compound & symmetry & system & functional & volume [Å³/atom] & lab value \\
\hline
hexagonal nickel(II) telluride & - & - & PBEsol & 17.7 & volume 18.15 Å³/atom (diffraction) \\
HfVWC2 & R3m & - & PET-OMat-S (machine-learned potential) & 12.1 & - \\
lanthanum sesquiselenide & P-3m1, No. 164 & - & PBEsol & 28.9 & - \\
ZrNb2C3 & P-3m1, No. 164 & - & r2SCAN & 11.8 & - \\
CdMg5 & P-62m, No. 189 & - & PET-OMAD-S (machine-learned potential) & 21.5 & - \\
alpha-zirconium & - & (0001)-plane biaxial strain: +1% & r2SCAN & 23.8 & unstrained Zr (P63/mmc): volume 23.28 Å³/atom (diffraction) \\
AgTlY2 & Fm-3m, No. 225 & - & PET-OMAD-S (machine-learned potential) & 24.6 & - \\
HgBeS2 & R3m, No. 160 & - & LAK & 20.5 & - \\
ilmenite-type ZnTiO3 & R-3 & - & PET-OMAD-S (machine-learned potential) & 10.2 & - \\
magnesia & Fm-3m, No. 225 & (001)-plane biaxial strain: -1.5% & MACE-MPA-0 (machine-learned potential) & 9.5 & unstrained MgO (Fm-3m): volume 9.35 Å³/atom (300 K, diffraction) \\
lithium antimonide & Fm-3m, No. 225 & +1% [111] uniaxial strain & LDA & 16.5 & unstrained Li3Sb (Fm-3m): volume 17.75 Å³/atom (diffraction) \\
Al2PSb & P-4m2 & +2.4% uniaxial strain along [110] & PBEsol & 24.8 & - \\
rock-salt TiC & Fm-3m & +2.4% biaxial strain in the (001) plane & GFN1-xTB (tight binding) & 10.1 & unstrained TiC (Fm-3m): volume 10.13 Å³/atom (diffraction) \\
rock-salt strontium sulphide & - & (001)-plane biaxial strain: +2.4% & PBEsol & 27.7 & unstrained SrS (Fm-3m): volume 27.27 Å³/atom (diffraction) \\
Pd7Li & Fm-3m, No. 225 & - & GFN1-xTB (tight binding) & 15.3 & - \\
cubic diamond (carbon) & - & - & PBE & 5.7 & volume 5.67 Å³/atom (diffraction) \\
LaAlGe & I41md & +1.2% biaxial strain in the (001) plane & PBEsol & 23.2 & unstrained LaAlGe (I41md): volume 23.23 Å³/atom (diffraction) \\
cubic rhenium trioxide & - & - & r2SCAN & 13.1 & volume 13.02 Å³/atom (diffraction) \\
zinc-blende Si0.5Ge0.5 & F-43m, No. 216 & - & PET-OMat-S (machine-learned potential) & 22.0 & - \\
ordered Mg0.5Zn0.5O & P-6m2, No. 187 & - & PET-OMat-S (machine-learned potential) & 11.6 & - \\
GaSrGeH & P3m1, No. 156 & - & PBEsol & 18.6 & - \\
Al2AsP & P-4m2 & - & r2SCAN & 21.7 & - \\
SrAs2O6 & P-31m, No. 162 & - & PBE & 13.1 & - \\
aluminum antimonide & F-43m, No. 216 & - & PBEsol & 29.3 & volume 28.86 Å³/atom (diffraction) \\
bcc niobium metal & - & - & vdW-DF-cx & 17.7 & volume 17.98 Å³/atom (diffraction) \\
MgZn2O3 & I-4m2 & -1% biaxial strain in the (100) plane & rigid-ion Morse (force field) & 11.7 & - \\
cadmium metaarsenate & P-31m, No. 162 & - & LDA & 10.9 & volume 10.91 Å³/atom (293 K, diffraction) \\
In2SbN & P-4m2, No. 115 & - & PBEsol & 23.6 & - \\
Ru3Al & Immm & - & r2SCAN & 13.5 & - \\
rutile stannic oxide & - & - & PBEsol & 12.2 & volume 11.92 Å³/atom (diffraction) \\
AlTiRu2 & P4/mmm, No. 123 & - & r2SCAN & 13.8 & - \\
β-silver(I) iodide & - & - & PBE & 36.7 & volume 34.03 Å³/atom (diffraction) \\